DFT results

Task: estimate the r²SCAN, at 300 K with vibrations result for orthorhombic perovskite RuPrO3.
Answer: volume at 300 K with vibrations by r2SCAN 12.52 Å³ per atom

Q: What does r²SCAN, at 300 K with vibrations give for the lanthanum palladium phosphide LaPdP [#194]?
A: The volume at 300 K with vibrations by r2SCAN is 21.36 Å³ per atom.

Task: estimate the r²SCAN, at 300 K with vibrations result for La2Al2Si3 [C2/m].
Answer: volume at 300 K with vibrations by r2SCAN 23.45 Å³ per atom

Q: What does r²SCAN, at 300 K with vibrations give for BeBaSiO4 [#8]?
A: The volume at 300 K with vibrations by r2SCAN is 13.88 Å³ per atom.

Q: What does r²SCAN+rVV10, at 300 K with vibrations give for the bismuth arsenide BiAs [#160]?
A: The volume at 300 K with vibrations by r2SCAN is 28.13 Å³ per atom.

Task: estimate the r²SCAN, at 300 K with vibrations result for monoclinic NbInO4.
Answer: volume at 300 K with vibrations by r2SCAN 12.19 Å³ per atom
In the lab, it shows a volume of 11.96 Å³/atom (diffraction).

Q: What does r²SCAN, at 300 K with vibrations give for the zinc vanadium oxide Zn3V2O8 [#64]?
A: The volume at 300 K with vibrations by r2SCAN is 11.22 Å³ per atom.

Q: What does r²SCAN+rVV10, at 300 K with vibrations give for Ta3Se2 [I4/mmm]?
A: The volume at 300 K with vibrations by r2SCAN is 19.56 Å³ per atom.